DFT results

At the DFT-PBEsol level, Rb$_{3}$ClI$_{2}$ (Immm, No. 71) shows a maximum zone-centre phonon frequency ω$_{max}$ of the modelled cell of 114.4 cm⁻¹.
According to SOGGA, Cd$_{2}$Sn$_{2}$PAs$_{3}$ (C2, No. 5) has a K$_{0}$ of 59 GPa.
According to PET-OMAD-S (machine-learned potential), α-quartz SiO2 (P3221) (at 1.5 GPa) has an elastic stiffness constant C$_{44}$ of 51.46 GPa, a VRH Poisson's ratio of 0.133, a longitudinal sound velocity v$_{l}$ (polycrystalline) of 5.650 km/s, a transverse wave speed c$_{T}$ in a polycrystalline solid of 3.676 km/s and an elastic Debye temperature θ$_{D}$ of 519.2 K. Experimentally, SiO2 (P3121) at ambient pressure has a transverse speed of sound of 4.09 km/s (295 K, Voigt-Reuss-Hill average of measured elastic constants). Experimentally, SiO2 (quartz, P3121) at ambient pressure has a C44 of 57.9 GPa (single crystal, 293 K) and a longitudinal speed of sound of 5.8 km/s. Experimentally, SiO2 (trigonal, P3121) at ambient pressure has a Poisson's ratio of 0.082 (polycrystal, 293 K). Experimentally, SiO2 (α, P3121) at ambient pressure has a Debye temperature of 572 K (calorimetric, from low-temperature specific heat).
According to DFT-HSE06, CsRbLi2SnSe4 (P2) has a theoretical band gap of 2.67 eV.
At the DFT-r2SCAN level, WMoRhCu (Pmmm, No. 47) shows an electronic DOS in a window of about ±0.2 eV centered on the Fermi energy of 0.889 states/eV per atom, an average Fermi velocity of 3.768 10⁵ m/s, an isotropically averaged Drude plasma energy of 5.968 eV and a ρ$_{0λ}$ averaged over transport directions of 6.922 10⁻¹⁶ Ω m².
At the MACE-MPA-0 (machine-learned potential) level, La$_{3}$N$_{2}$S (P-3m1, No. 164) shows an E$_{f}$ of -1.67 eV/atom.
At the MGGAC level, MgSn$_{2}$S$_{2}$Se (I4/mmm, No. 139) (in the unit cell of MgPb$_{2}$S$_{2}$Se) shows a 50th-percentile optical transition energy of 3.598 eV.
According to SevenNet-l3i5 (machine-learned potential), Ti2CuAg3 (P-6m2) (remark: without LO-TO splitting) has an ω$_{max}$(Γ) of 206 cm⁻¹.
At the DFT-r2SCAN level, Ca$_{4}$AsPO (I4mm, No. 107) shows a V/N of 22.1 Å^3/atom.
At the HSE12 level, BaPt2Al2 (I4/mmm) shows a theoretical band gap of 0.00 eV.
According to DFT-PBEsol, CaPdAlSi$_{2}$ (I-4m2, No. 119) (+2.4% (100) biaxial strain) has an electronic DOS in a window of about ±0.2 eV centered on the Fermi energy of 0.220 states/eV per atom, an E$_{strained}$ − E$_{unstrained}$ of 12.01 meV atom⁻¹ and an average in-plane stress (tensile positive) of 4.559 GPa.
According to DFT-PBEsol, ferroelectric LiTaO$_{3}$ (remark: without LO-TO splitting) has an ω$_{max}$(Γ) of 907 cm⁻¹.
According to SevenNet-0 (machine-learned potential), B19 WIr (-1.5% (010) biaxial strain) has a V/N of 15.0 Å^3/atom. Experiment gives unstrained WIr (Pmma) a volume of 14.78 Å³/atom (diffraction).
At the DFT-r2SCAN level, Mg$_{3}$CdSTe$_{3}$ (R3m, No. 160) shows an electron band mass of 0.21 mₑ.
At the DFT-HSE06 level, TiMo$_{5}$Si$_{4}$ (P4/mmm, No. 123) shows an electronic DOS in a window of about ±0.2 eV centered on the Fermi energy of 0.541 states/eV per atom.
At the DFT-r2SCAN level, NaCd$_{2}$InSe$_{4}$ (I-42m, No. 121) shows a theoretical band gap of 1.43 eV.
At the DFT-PBEsol level, BaSnZr$_{2}$O$_{6}$ (Imm2, No. 44) shows an average electronic part of the relative permittivity of 5.505, a mean long-wavelength refractive index of 2.346 and a lowest zone-centre optic mode frequency (negative when imaginary) of 17.18 cm⁻¹.
At the DFT-r2SCAN level, Mg$_{2}$Pb$_{2}$SnS$_{5}$ (R3m, No. 160) (uniaxial strain ε = -2.4% along [0001]) shows a lowest zone-centre optic mode frequency (negative when imaginary) of 35.45 cm⁻¹.
According to DFT-PBEsol, half-Heusler MgPtSb (F-43m) has an electron-phonon interaction constant lambda of 0.389 and a conduction-electron mean free path at 300 K of 10.26 nm.
According to MS-PBEl, L12 TiPt$_{3}$ (Pm-3m, No. 221) has a V/N of 14.8 Å^3/atom. As measured, it has a volume of 14.80 Å³/atom (diffraction).
According to DFT (LDA), ZrSHCl (R3m, No. 160) has an E$_{f}$ of -1.57 eV/atom.
At the rVV10 level, Li$_{3}$Tl (Fm-3m, No. 225) (under 4.5 GPa pressure) shows a theoretical band gap of 0.00 eV.
At the DFT-HSE06 level, Mg$_{5}$SSe$_{4}$ (I4/mmm, No. 139) (-0.75% (001) biaxial strain) shows a theoretical band gap of 2.82 eV.
At the optPBE-vdW level, RbLiCdTe2 (I-4m2) shows a harmonic mean of the directional hole effective masses of 0.410 mₑ.
According to PBEsol+DMFT, Pd$_{5}$Pb (R32, No. 155) has a largest lasting magnetic moment of any d shell in the paramagnetic regime of 0.031 μB, a max. d-shell μ$_{inst}$ of 0.663 μB and a mass enhancement factor of 1.067.
At the MACE-MPA-0 (machine-learned potential) level, Ta$_{2}$GaC MAX phase (uniaxial strain ε = +2.4% along [1-100]) (remark: without LO-TO splitting) shows an ω$_{max}$(Γ) of 551 cm⁻¹.
At the DFT-r2SCAN level, K$_{2}$NaRbAg$_{2}$Bi$_{2}$ (Pm, No. 6) shows a V/N of 34.8 Å^3/atom.
At the AM05 level, Fe$_{2}$Sn$_{3}$Si (I4mm, No. 107) shows an electronic DOS in a window of about ±0.4 eV centered on the Fermi energy of 0.849 states/eV per atom, a spin polarization near the Fermi level of -28.04 % and a largest atomic spin magnetic moment of 1.342 μB.
At the DFT (LDA) level, Sr$_{2}$CaMg$_{3}$ (P4/mmm, No. 123) shows an electronic DOS in a window of about ±0.2 eV centered on the Fermi energy of 0.890 states/eV per atom.
According to DFT-PBEsol, Mg2C3 (C2/m) has a lowest zone-centre optic mode frequency (negative when imaginary) of 229.3 cm⁻¹.
According to HISS, Hf$_{3}$Ti$_{3}$In$_{2}$ (C222, No. 21) has a K$_{0}$ of 117 GPa.
At the DFT-r2SCAN level, CuSiP$_{2}$ (I-42d, No. 122) shows an electronic DOS in a window of about ±0.2 eV centered on the Fermi energy of 0.541 states/eV per atom.